DFT results

Crystal & Space group & System & Theory & Remark & Result & observed \\
\hline
Sn2ScBiSb2Te8 & - & sheet & HSE06 & - & theoretical band gap 1.02 eV & - \\
HfSSe & Cm, monoclinic & 2D sheet, 2 layers & PBE & - & hole mass (harmonic mean over directions) 0.200 m_e & - \\
LiO$_{4}$Ti$_{2}$ & I4$_{1}$/amd, tetragonal & - & PBEsol & - & lattice constant a 5.908 Å; lattice constant c 8.355 Å & - \\
GeSSe & P3m1, trigonal & 2D sheet, 3 layers & PBE+D3(BJ) & - & mean distance to the nearest neighbour 2.480 Å; height between the outermost atoms 14.60 Å; mean spacing of the layers 5.846 Å & - \\
As$_{3}$Sb & R3m, rhombohedral & - & AM05 & doubtful: the cell and its end members may not have kept one structure & energy of mixing from Sb and As in the R-3m structure 11.50 meV/atom & - \\
AlC$_{2}$V & P6$_{3}$mc, hexagonal & - & PBEsol & without LO-TO splitting & top optical phonon 835 cm⁻¹ & - \\
MgTe$_{4}$Zn$_{3}$ & P-43m, cubic & - & PBE & - & lattice constant a 6.267 Å & - \\
HgMnO$_{3}$ & Pm-3m, cubic & - & optB88-vdW & doubtful & density of states within about 0.4 eV of the Fermi level 0.344 states/eV per atom; spin polarisation near the Fermi level 62.28 % & - \\
AgLiMg$_{2}$ & Fm-3m, cubic & (110) slab, 4.7 Å film & r2SCAN+rVV10 & doubtful: it includes the strain energy of another functional's geometry & surface energy 0.91 J/m² & - \\
Ta3Nb3HgSn & R3 & - & RPBE & doubtful: it includes the strain energy of another functional's geometry & energy of formation 0.11 eV per atom & - \\
2H delafossite copper indium oxide & - & (11-20) slab, 5.0 Å film & SevenNet-l3i5+D3(BJ) (machine-learned potential) & - & surface energy 1.05 J/m² & - \\
AlTe$_{4}$V & P2/m, monoclinic & 2D sheet, 2 layers & PBE+D3(BJ) & doubtful & net moment 0.23 μB per atom & - \\
NaPt3B & P6/mmm & neutral Na vacancy (14-fold site), 30-atom cell, from the pure elements & r2SCAN & - & defect formation energy 1.69 eV & - \\
HfS$_{2}$Se$_{2}$Zr & P3m1, trigonal & - & HSEsol & - & theoretical widest gap near the Fermi level 1.071 eV; theoretical gap between filled and empty levels 1.071 eV & - \\
AgInSn & Amm2, orthorhombic & (010) slab, 6.9 Å film & PBE & - & theoretical band gap 0.00 eV & - \\
GeHgMgSe$_{4}$ & C2, monoclinic & - & optB88-vdW & - & energy of mixing from Hg2GeSe4 and Mg2GeSe4 in the I-4 structure -2.230 meV/atom & - \\
silicon carbide & Pmma, orthorhombic & - & r2SCAN+rVV10 & - & density of states within about 0.2 eV of the Fermi level 0.126 states/eV per atom & - \\
Fe$_{3}$NiP$_{2}$ & Pmn2$_{1}$, orthorhombic & (100) slab, 7.0 Å film & PBEsol & - & surface energy 2.41 J/m² & - \\
FeNi$_{6}$Pt & Fm-3m, cubic & Ag$_{\mathrm{Pt}}$, 1 in 4 & PBEsol & - & density of states within about 0.4 eV of the Fermi level 1.172 states/eV per atom; spin polarisation near the Fermi level -54.93 %; net spin moment of the cell 26.35 μB; largest spin moment on one atom 2.943 μB & - \\
Ni$_{3}$Sn$_{4}$ & C2/m, monoclinic & (001) slab, 15.0 Å film & PBEsol & - & surface energy 1.08 J/m² & - \\
TaW & Cmmm, orthorhombic & - & PBE & - & density of states within about 0.2 eV of the Fermi level 0.759 states/eV per atom; mean Fermi velocity 6.318 10⁵ m/s & - \\
InN$_{4}$Sc$_{2}$Y & I-4m2, tetragonal & v$_{\mathrm{Sc}}$[0] (site 1 of 2), under -0.75% of biaxial strain in the (001) plane, 40-atom cell & HSE06 & doubtful & net spin moment of the cell 0.251 μB; largest spin moment on one atom 0.317 μB & - \\
titanium monosilicide & Cmmm, orthorhombic & (100) slab, 3.7 Å film & LDA & - & work function 3.96 eV & - \\
ScInN2 & R-3m & (11-20) surface, 11.5 Å film & r2SCAN & - & mean distance to the nearest neighbour 2.190 Å; distance between the film's outermost nuclei 9.697 Å; shortest distance between two atoms 2.075 Å & - \\
Li$_{3}$NbS$_{2}$Te$_{2}$ & Cmm2, orthorhombic & - & TPSS & - & volume 32.6 Å³ per atom & - \\
orthorhombic dicobalt phosphide & - & (001) slab, 9.8 Å film & PET-OMat-S (machine-learned potential) & - & surface energy 1.81 J/m² & - \\
B$_{2}$C$_{2}$Ce & P4/mbm, tetragonal & - & LAK & - & largest spin moment on one atom 0.947 μB & ordered moment 1.5 μB (for Ce, 4.7 K, neutron powder diffraction) \\
Al$_{3}$InO$_{6}$ & R3, rhombohedral & - & PBE & - & bulk modulus 204 GPa & - \\
O$_{12}$Sn$_{3}$Sr$_{4}$Zr & P4/m, tetragonal & - & PBE & - & highest zone-centre vibration of the computed cell 746.5 cm⁻¹ & - \\
Nb$_{2}$O$_{10}$TaV & P1, triclinic & - & r2SCAN & doubtful & hole mass (harmonic mean over directions) 2.048 m_e & - \\
AgBi$_{2}$LiO$_{6}$ & R3, rhombohedral & - & PBEsol & - & volume 13.6 Å³ per atom & - \\
Fe$_{3}$Sn & P6$_{3}$/mmc, hexagonal & (0001) slab, 6.4 Å film & PBEsol & - & mean distance to the nearest neighbour 2.487 Å; distance between the film's outermost nuclei 4.831 Å; shortest distance between two atoms 2.390 Å & - \\